PbZn₂O₃ (Immm), pressure: 5 GPa; HSE06; lattice constant a: 3.324 Å; lattice constant b: 4.214 Å; lattice constant c: 10.46 Å; density: 8.751 g/cm³; mean distance to the nearest neighbour: 2.105 Å; shortest distance from Zn to its first shell of neighbours: 1.966 Å
V6NiSn (Pm-3); SevenNet-l3i5 (machine-learned potential) (remark: without LO-TO splitting); highest zone-center phonon: 231 cm-1
L10 CoPt (P4/mmm), -2.25% isotropic strain within the (001) plane; HSE03 (remark: doubtful: the run may have ended in a false, metastable or unconverged electronic or spin state); magnetic moment: 1.29 μB/atom [expt.: unstrained CoPt (P4/mmm): net moment 1.2 μB/atom]
La5SbBi4 (I4/m), -2% uniaxial strain along [001]; r2SCAN; volume: 36.1 Å³/atom
SrCu₂O₃ (Cmmm), ε = +3% along [001], all other strain components zero; HSE06; computed band gap: 0.00 eV
LaCuAl (P6̄m2); optB88-vdW; volume: 22.9 Å³/atom
stolzite (PbWO₄), uniaxially strained by -0.5% along [001]; HSE06; computed smallest direct gap: 4.626 eV; energy relative to the unstrained cell: -0.119 meV/atom; uniaxial stress, positive in tension: -0.345 GPa [expt.: unstrained PbWO4 (I41/a): optical gap 4.2 eV (room-temperature reflectance maximum)]
DyAgCu₄ (F4̄3m); OFR2; density of states within about 0.2 eV of the Fermi level: 1.395 states/eV per atom; spin polarisation near the Fermi level: -57.18 %; largest spin moment on one atom: 4.560 μB
CrBiSe₂ (R3̄m); r2SCAN; volume: 24.8 Å³/atom
NiAs-type AlP, (112̄0) in-plane biaxial strain of -2.25%, no out-of-plane cell relaxation; HSE06; density of states within about 0.2 eV of the Fermi level: 0.073 states/eV per atom; energy relative to the unstrained cell: 14.79 meV/atom; mean in-plane stress, positive in tension: -6.988 GPa
HgSnSeTe (P6₃mc); LDA (remark: doubtful: the gap is so narrow that the bands may be inverted); electron effective mass: 0.30 m_e
HfTe5 (Cmcm); MACE-MPA-0 (machine-learned potential) (remark: doubtful: it includes the strain energy of another functional's geometry); formation energy: -0.49 eV/atom
CoPdS₃ (R3c); r2SCAN; computed band gap: 0.00 eV
Ir2InB (Cmcm), -1% uniaxial strain along [010]; PET-OMat-S (machine-learned potential); energy relative to the unstrained cell: 1.079 meV/atom; uniaxial stress, positive in tension: -2.425 GPa
cubic BaZrO3 (Pm-3m), started as Pm-3m; PBEsol; formation energy: -3.42 eV/atom [expt.: formation enthalpy -1780 kJ/mol (298 K, Barin's thermochemical tables)]
MgNb₂C (R3m); PBEsol; bulk modulus: 129 GPa
ScCo₅ (P6/mmm); LDA; magnetic moment: 1.04 μB/atom
β-MoSi₂ (P6₄22); r2SCAN; computed smallest direct gap: 0.688 eV
CSe₂ (Pbcn); PBEsol+D3; hole mass (harmonic mean over directions): 1.023 m_e
Ge₅Te₆ (R3̄m); rSCAN; computed band gap: 0.00 eV
Ba₂CoNbO₆ (Fm3̄m), same cell size and shape as Sr₂CoNbO₆; HSE06 (remark: doubtful: two programs disagree under PBEsol); computed band gap: 3.69 eV
Mg₃SnSe₂Te₂ (R3m), -2.4% isotropic strain within the (112̄0) plane; PBEsol; energy relative to the unstrained cell: 9.455 meV/atom; mean in-plane stress, positive in tension: -2.639 GPa
NaClF (I4/mmm), +0.8% biaxial strain in the (110) plane; PBEsol; volume: 17.2 Å³/atom
Cd₂HgZnSe₄ (Pm); Stillinger-Weber (force field); lowest optical phonon at the zone centre (negative if imaginary): 61.99 cm⁻¹
MgCd2HgSe4 (P3m1); PBEsol+D3; electron effective mass: 0.06 m_e
NaPbCoH₆ (F4̄3m); r2SCAN; computed band gap: 1.69 eV
TaCrGe (P6̄2m); r2SCAN; formation energy: -0.18 eV/atom
Au2Cu (Cmcm); LAK (remark: doubtful: it includes the strain energy of another functional's geometry); formation energy: 0.02 eV/atom
SnHgZnTe₃ (I4mm), pressure: 1 GPa; AM05; computed band gap: 0.00 eV
Ti3VRu2Si4 (Amm2); TM; computed band gap: 0.00 eV
MoIr₃Co₂ (P6̄m2); r2SCAN; density of states within about 0.2 eV of the Fermi level: 0.626 states/eV per atom; spin polarisation near the Fermi level: -29.12 %; largest spin moment on one atom: 2.028 μB
Ba₃MnSb₂O₆ (P3̄m1), pressure: 6 GPa; PBEsol+SOC; magnetic moment: 0.36 μB/atom